First-principles data

PBEsol predicts that ferroelectric orthorhombic HfO$_{2}$ (+2% uniaxial strain along [100]) has a volume of 11.1 Å³/atom. When unstrained HfO2 (P21/c) is measured, the volume is 11.53 Å³/atom (diffraction).
PET-OMAD-S (machine-learned potential) gives Al$_{3}$B$_{5}$C [No. 38] (+3% biaxial strain in the (001) plane) a volume of 8.9 Å³/atom.
LDA gives Sn$_{2}$Ge$_{5}$Si [No. 40] a volume of 24.9 Å³/atom.
PBE gives Fe$_{2}$KS$_{6}$ [No. 227] (remark: not the ground state) a volume of 20.7 Å³/atom.
RPBE gives Pb2SbCl [P3m1] a volume of 40.1 Å³/atom.
PET-OMat-S (machine-learned potential) gives Ta$_{2}$LiRbO$_{6}$ [No. 225] (at 7.5 GPa) a volume of 12.5 Å³/atom.
PBEsol predicts that ScInO$_{3}$ [No. 161] (at 20 GPa) has a volume of 11.1 Å³/atom.
PBEsol gives Hf$_{2}$SnBaO$_{6}$ [No. 25] a volume of 14.1 Å³/atom.